## trigonal Cd₂Zn₂S₃Se [P3m1], biaxially strained by -3% in the (0001) plane
PBEsol results
remark: without LO-TO splitting
highest-frequency Γ mode without LO–TO splitting: 344 cm-1

## ScSbO3 [R-3]
MACE-MPA-0 (machine-learned potential) results
remark: doubtful: it relaxed to a cell whose proportions differ from the given one's by over 8%; without LO-TO splitting
highest-frequency Γ mode without LO–TO splitting: 701 cm-1

## β-GaS [P63/mmc], +4.5% biaxial strain in the (0001) plane, other dimensions held
PBE+D3(BJ) results
remark: without LO-TO splitting
highest-frequency Γ mode without LO–TO splitting: 329 cm-1
lab value: unstrained GaS (layered hexagonal, P63/mmc): highest zone-centre phonon 359 cm⁻¹ (Raman spectroscopy)

## monoclinic Na₂PNO₆ [Pm]
SevenNet-0 (machine-learned potential) results
remark: without LO-TO splitting
highest-frequency Γ mode without LO–TO splitting: 1435 cm-1

## tetragonal Ba₃SnTi₂O₉ [P4/mmm]
rigid-ion Morse (force field) results
remark: without LO-TO splitting
highest-frequency Γ mode without LO–TO splitting: 705 cm-1

## zinc-blende InP [F-43m]
PBE+D3(BJ) results
remark: without LO-TO splitting
highest-frequency Γ mode without LO–TO splitting: 298 cm-1
lab value: highest zone-centre phonon 302 cm⁻¹ (zinc blende, confocal micro-Raman)

## rhombohedral Al₂O₃ (alumina) [R3̄], ε_[0001] = +2%, uniaxial
PBE+D3(BJ) results
remark: without LO-TO splitting
highest-frequency Γ mode without LO–TO splitting: 717 cm-1
lab value: unstrained Al2O3 (corundum, R-3c): highest zone-centre phonon 751 cm⁻¹ (ceramic, Raman backscattering)

## sphalerite (zinc sulfide)
WC results
remark: without LO-TO splitting
highest-frequency Γ mode without LO–TO splitting: 278 cm-1
lab value: highest zone-centre phonon 278 cm⁻¹ (at 16 K, by Raman scattering)

## TaNbN2 [P-6m2]
PBEsol results
remark: without LO-TO splitting
highest-frequency Γ mode without LO–TO splitting: 663 cm-1

## monoclinic ScInN₂ [C2]
PBE results
remark: without LO-TO splitting
highest-frequency Γ mode without LO–TO splitting: 564 cm-1

## orthorhombic RbScOSe [Pmm2]
PBEsol results
remark: without LO-TO splitting
highest-frequency Γ mode without LO–TO splitting: 457 cm-1

## orthorhombic Sn₂CGe [Pmm2]
PET-OMAD-S (machine-learned potential) results
remark: without LO-TO splitting
highest-frequency Γ mode without LO–TO splitting: 621 cm-1